crystal; space group; case; measured; method; remark; result
Rh3Pt/Ru(0001), 250 °C, 1000 Pa; -; -; -; VASP (RPBE); counted from water less hydrogen; ΔE(O*) 0.82 eV
CaSm₂CF₄; R-3m, no. 166; -; -; r2SCAN meta-GGA; -; "area-averaged γ of the equilibrium crystal shape (ECS) 0.60 J m⁻²; surface area fraction of the dominant form on the equilibrium crystal shape 58 %; flatness of the equilibrium crystal shape 1.77; degree of elongation of the equilibrium particle shape 1; sphericity (Wulff construction) 0.80; E_form (5 nm NP) -3.145 eV/atom"
cuprous aluminum tetrachloride; I-4, no. 82; -; -; r²SCAN+rVV10; -; ΔH_f -1.44 eV/atom
YTaC₂; Fd-3m, no. 227; interstitial helium atom; -; r2SCAN meta-GGA; -; "binding energy E_b of one inserted He atom -2.87 eV; relaxation volume Ω_rel of an interstitial helium atom 4.0 Å3; change in total magnetic moment of the cell on adding one He atom 0.00 μ_B"
CeZrSb; I4/mmm, no. 139; -; -; r²SCAN+rVV10; -; magnetic moment per atom 0.00 μB/atom
bismuth phosphate; P2₁/m, no. 11; -; optical gap = 4.2 eV (from a Tauc plot for an indirect gap, at an unstated temperature, by diffuse reflectance, on a powder); DD-r²SCANH with spin-orbit coupling; -; computed E_g 5.79 eV
MnPtGe; Pnma; -; -; r2SCAN meta-GGA; -; cell volume per atom 16.2 Å³ per atom
CaAuGe; Pnma, no. 62; -; -; r2SCAN meta-GGA; -; magnetic moment per atom 0.00 μB/atom
(11-20)-oriented SrNiF₆ surface; R-3m, no. 166; against: water; -; r2SCAN meta-GGA; -; "ionization energy (IE) calculated with a semilocal XC functional 9.56 eV; semilocal electron affinity χ = E_vac − E_C 7.46 eV"
NaRa3SbO6; C2/c; -; -; r2SCAN meta-GGA; -; magnetic moment per atom 0.00 μB/atom
Ga in Si(001) at −1.5% strain under As at Δμ = −0.08 eV; -; -; -; our DFT code (LDA); -; "surface free energy γ_s 0.445 J m⁻²; surface-clearing potential -0.950 eV; average surface stress σ_s 1.88 N/m; separation from the nearest phase boundary 0.87 eV; segregation energy ΔE_seg -0.239 eV"
LiLu₂Pt; Fm-3m, no. 225; -; -; r2SCAN meta-GGA; -; "ρ 11.43 g/cc; cohesive energy of the solid 4.74 eV/atom; density of states at the Fermi energy 0.823 per eV per atom"